{"formula": "Cs2CuNbSe4", "sg": "Fddd, #70", "xc": "PBE", "formation energy per atom [eV atom⁻¹]": -1.01}
{"formula": "gadolinium monosilicide", "sg": "Pnma, #62", "xc": "HSEsol", "formation energy per atom [eV atom⁻¹]": -0.89}
{"formula": "YCo3B2", "sg": "P6/mmm, #191", "xc": "vdW-DF2", "formation energy per atom [eV atom⁻¹]": -0.40}
{"formula": "tetragonal thallium monosulfide", "sg": "I4/mcm, #140", "xc": "LAK", "formation energy per atom [eV atom⁻¹]": -0.33, "experiment": "formation enthalpy -52.72 kJ/mol (298 K)"}
{"formula": "lawsonite (CaAl2Si2O7(OH)2·H2O)", "sg": "Cmcm, #63", "xc": "RPBE", "formation energy per atom [eV atom⁻¹]": -2.17, "experiment": "formation enthalpy -4859 kJ/mol for CaAl2Si2O7(OH)2(H2O), or -2.6505 eV/atom (lawsonite, 298 K)"}
{"formula": "sursassite (Mn2Al3Si3O11(OH)3)", "xc": "PBEsol", "formation energy per atom [eV atom⁻¹]": -2.37}
{"formula": "Ca10Ge16B6O51", "sg": "Pba2", "xc": "PBEsol", "formation energy per atom [eV atom⁻¹]": -2.32}
{"formula": "dilithium metasilicate", "sg": "Cmc21, #36", "xc": "r2SCAN0", "formation energy per atom [eV atom⁻¹]": -2.79, "experiment": "formation enthalpy -2.8469 eV/atom (298 K)"}
{"formula": "A15 Cr3Ir", "xc": "OFR2", "formation energy per atom [eV atom⁻¹]": -0.07}
{"formula": "HfAu2", "sg": "I4/mmm", "xc": "HSE06+D3", "formation energy per atom [eV atom⁻¹]": -0.61}
{"formula": "zircon-type lutetium vanadate", "xc": "B3LYP", "formation energy per atom [eV atom⁻¹]": -3.29}
{"formula": "ferroelectric lithium metatantalate", "sg": "R3c, #161", "xc": "r2SCANh", "formation energy per atom [eV atom⁻¹]": -2.96, "experiment": "formation enthalpy -1416 kJ/mol (rhombohedral, powder, 298 K, oxide melt solution calorimetry with thermochemical cycle)"}
{"formula": "Ba3Ho2P4S16", "sg": "Pbcn", "xc": "vdW-DF2", "formation energy per atom [eV atom⁻¹]": -1.27}
{"formula": "zincblende zinc monoselenide", "sg": "F-43m, #216", "xc": "LAK", "formation energy per atom [eV atom⁻¹]": -0.91, "experiment": "formation enthalpy -170.5 kJ/mol (α, 298.15 K, third-law evaluation, transpiration vapour pressure)"}
{"formula": "ferrosilite (iron(II) metasilicate)", "sg": "Pbca, #61", "xc": "HSE06", "formation energy per atom [eV atom⁻¹]": -2.39, "experiment": "formation enthalpy -2390.4 kJ/mol for Fe2Si2O6 (ferrosilite, 298 K)"}
{"formula": "HoFeO3", "sg": "Pnma", "xc": "r2SCANh", "formation energy per atom [eV atom⁻¹]": -2.94, "experiment": "formation enthalpy -1364 kJ/mol (298.15 K, solid-state electrochemical cells and DSC)"}
{"formula": "B2 titanium nickelide", "sg": "Pm-3m, #221", "xc": "OFR2", "formation energy per atom [eV atom⁻¹]": -0.36, "experiment": "formation enthalpy -15.9 kcal/mol, or -0.345 eV/atom (CsCl type, 298 K)"}
{"formula": "HfAu3", "sg": "Pmmn, #59", "xc": "BEEF-vdW, with its ensemble's spread", "formation energy per atom [eV atom⁻¹]": -0.41}
{"formula": "ThCr2Si2-type BaPd2As2", "xc": "optB86b-vdW", "formation energy per atom [eV atom⁻¹]": -0.78}
{"formula": "YbFe2O4", "sg": "R-3m, #166", "xc": "revPBE+D3", "remark": "D3 may have made this false", "formation energy per atom [eV atom⁻¹]": -1.79}
{"formula": "strontium chromate(VI)", "sg": "P21/c, #14", "xc": "LAK", "formation energy per atom [eV atom⁻¹]": -2.56, "experiment": "formation enthalpy -1435 kJ/mol, or -2.479 eV/atom (monoclinic)"}
{"formula": "orpiment (diarsenic trisulfide)", "xc": "rev-vdW-DF2", "formation energy per atom [eV atom⁻¹]": -0.16, "experiment": "formation enthalpy -85.8 kJ/mol (α, orpiment, 298.15 K)"}
{"formula": "chloropyromorphite (lead chloride phosphate)", "xc": "HSE06, corrected for spin-orbit coupling", "formation energy per atom [eV atom⁻¹]": -1.82}
{"formula": "PbCrO4", "sg": "P21/c", "xc": "r2SCAN+rVV10, corrected for spin-orbit coupling", "formation energy per atom [eV atom⁻¹]": -1.74, "experiment": "formation enthalpy -930.9 kJ/mol (298.15 K)"}